Calculated properties

With DFT (PBE), we obtain for Pb2SSe (R-3m) a C33 of 74.15 GPa, a C44 of 41.23 GPa, a Hill-averaged Poisson ratio of 0.259, a polycrystalline longitudinal elastic wave velocity v$_l$ of 3.386 km s⁻¹, a transverse wave speed c$_T$ in a polycrystalline solid of 1.931 km s⁻¹ and a Θ$_D$ (elastic) of 209.0 K.
With DFT (r2SCAN), we obtain for PdRb$_2$C$_2$ (P$\bar{3}$m1, #164) a m$_e$* of 0.45 m₀.
With DFT (PBEsol), we obtain for wurtzite ZnS (P63mc) a m$_e$* of 0.17 m₀. Measurements on it find an electron mass of 0.28 m_e (experimental value quoted from Madelung's 1992 compilation).
With SCAN, we obtain for fcc Au a mean atomic volume of 17.1 Å3/atom. In experiments on it, the volume is 16.88 Å³/atom (293 K, diffraction).
With DFT (PBEsol), we obtain for anatase-type ZrO$_2$ (I4$_1$/amd, #141) (+1% biaxial strain parallel to (001)) a softest optical mode frequency at q = 0 (negative if unstable) of 135.8 cm^-1, a direction-averaged optical dielectric constant of 4.488, a long-wavelength refractive index n$_∞$ averaged over polarisation directions of 2.118 and a birefringence n$_∥$ − n$_⊥$ relative to the optic axis of -0.044. Experiment gives unstrained ZrO2 (phase not stated) an electronic permittivity of 4.8 (refractive index squared), a refractive index of 2.19 and a size of the birefringence of 0.07.
With HSE03, we obtain for cubic BaF2 (Fm-3m) a computed bandgap of 8.54 eV. Experiment gives it a band gap of 11.0 eV (cubic fluorite).
With DFT-LDA, we obtain for Na3BiSe3 (P213) a directional harmonic mean hole mass ⟨1/m$_h$*⟩⁻¹ of 1.093 m₀.
With PBE+D3(BJ), we obtain for ordered SnS$_{0.5}$Se$_{1.5}$ (P$\bar{6}$m2, #187) an E$_{form}$ of -0.19 eV per atom.
Calculations on Ag$_2$LaLi (P4/mmm, #123) (-1.6% axial strain in the [110] direction) with DFT (PBE) yield a density of states within about 0.2 eV of the Fermi energy of 0.692 states/eV per atom, a ⟨v$_F$⟩ of 5.025 10⁵ m/s, a ΔE vs. the undeformed cell of 0.473 meV per atom and an applied uniaxial stress (σ > 0 for tension) of -0.354 GPa.
With DFT (PBE), we obtain for ordered In$_{0.25}$Al$_{0.75}$Sb (Pmm2, #25) (-1.5% biaxial strain parallel to (100)) a mean atomic volume of 31.0 Å3/atom.
With PET-OMat-S (machine-learned potential), we obtain for Tl2Pb2CuO6 (I4/mmm) a mean atomic volume of 15.4 Å3/atom.
Calculations on h-BN (P63/mmc) (started as P63/mmc) with DFT-LDA yield a B$_0$ of 143 GPa. As measured, it has a bulk modulus of 36 GPa (h-BN).
With GFN1-xTB (tight binding), we obtain for MoSSe (P$\bar{6}$m2, #187) (shear strain of +2.25% between the [11$\bar{2}$0] and [1$\bar{1}$00] directions) a ΔE vs. the undeformed cell of 1.527 meV per atom and a tangential stress of 1.144 GPa.
Calculations on SnHfPb$_2$O$_6$ (P4mm, #99) (P4mm configuration, 67% heteroatomic pairs) with MACE-MPA-0 (machine-learned potential) yield a mean atomic volume of 14.4 Å3/atom.
Calculations on CuPt-ordered In$_{0.5}$Ga$_{0.5}$Sb with DFT (PBEsol) yield a mean atomic volume of 31.4 Å3/atom.
With HSE06@PBE, we obtain for indium gallium aluminum nitride (In₂GaAlN₄) (Cm) a computed E$_g$ (direct) of 1.605 eV.
With DFT (PBE), we obtain for AlBN2 (P3m1) (+2.4% uniaxial strain along [0001]) (remark: without LO-TO splitting) an ω$_{max}$(Γ) of 965 cm^-1.
Calculations on ordered In₀.₇₅Ga₀.₁₂₅Al₀.₁₂₅N (Pm) ((001) biaxial strain, ε = -1%) with SevenNet-l3i5+D3(BJ) (machine-learned potential) yield a mean atomic volume of 14.4 Å3/atom.
Calculations on alpha-GaN (-1% axial strain in the [1$\bar{1}$00] direction) with GFN1-xTB (tight binding) yield a mean atomic volume of 12.9 Å3/atom. Experimentally, unstrained GaN (P63mc) has a volume of 11.52 Å³/atom (diffraction).
Calculations on InLaSeTe (R3m, #160) with DFT (PBE) yield a C13 of 21.49 GPa, a C33 of 46.71 GPa, a C44 of 20.89 GPa, a Hill-averaged Poisson ratio of 0.263, a polycrystalline longitudinal elastic wave velocity v$_l$ of 3.156 km s⁻¹ and a transverse wave speed c$_T$ in a polycrystalline solid of 1.789 km s⁻¹.
Calculations on ReNb$_2$WS$_8$ (Pmm2, #25) with GFN1-xTB (tight binding) (remark: doubtful: it relaxed to a cell whose proportions differ from the given one's by over 8%) yield a density of states within about 0.4 eV of the Fermi energy of 0.427 states/eV per atom.
Calculations on Li$_2$GeMoO$_6$ (R$\bar{3}$, #148) with DFT (PBEsol) yield a softest optical mode frequency at q = 0 (negative if unstable) of 111.0 cm^-1, a direction-averaged optical dielectric constant of 6.179, a long-wavelength refractive index n$_∞$ averaged over polarisation directions of 2.486 and a birefringence n$_∥$ − n$_⊥$ relative to the optic axis of -0.005.
Calculations on Si$_3$C$_5$ (P$\bar{4}$3m, #215) (-0.75% biaxial strain parallel to (001)) with SevenNet-l3i5 (machine-learned potential) (remark: without LO-TO splitting) yield an ω$_{max}$(Γ) of 858 cm^-1.
Calculations on VZrHf$_2$O$_8$ (Pmm2, #25) with PBE+U yield a total magnetic moment per atom of 0.08 μ_B/atom.
With PBE0, we obtain for HfFe$_2$ZnO$_6$ (R3, #146) a computed E$_g$ (direct) of 4.407 eV and a max. atomic spin moment m$_s$ of 3.967 μ_B.
With PET-MAD-S 1.6+D3(BJ) (machine-learned potential), we obtain for LuLiO$_2$ (R$\bar{3}$m, #166) a softest optical mode frequency at q = 0 (negative if unstable) of 103.5 cm^-1.
With PET-OMat-S (machine-learned potential), we obtain for NbTaK$_2$O$_6$ (P4/mmm, #123) (+2.4% strain along the [001] axis, no transverse cell relaxation) (remark: without LO-TO splitting) an ω$_{max}$(Γ) of 697 cm^-1.
Calculations on Cr$_2$NbCN$_2$ (P3m1, #156) with DFT (PBEsol) yield a density of states within about 0.2 eV of the Fermi energy of 0.363 states/eV per atom.
With DFT (PBE), we obtain for ordered PtGe$_{0.5}$Si$_{0.5}$ (Pmn2$_1$, #31) (under 10 GPa) a density of states within about 0.2 eV of the Fermi energy of 0.232 states/eV per atom.
Calculations on SbTaAs2Cl2 (P-6m2) with PBE+D3(BJ) yield a density of states within about 0.2 eV of the Fermi energy of 0.513 states/eV per atom.
Calculations on YHfC2 (R-3m) with DFT (PBEsol) yield a B$_0$ of 183 GPa.
With DFT (PBEsol), we obtain for GaScP (P$\bar{6}$2m, #189) a D$_{calc}$ of 4.845 g/cm³, a mean nearest-neighbour (NN) spacing of 2.608 Å, a lattice constant a of 6.943 Å, a lattice parameter c of 3.587 Å and a mean distance between the gallium site and the 12 closest atoms of 2.890 Å.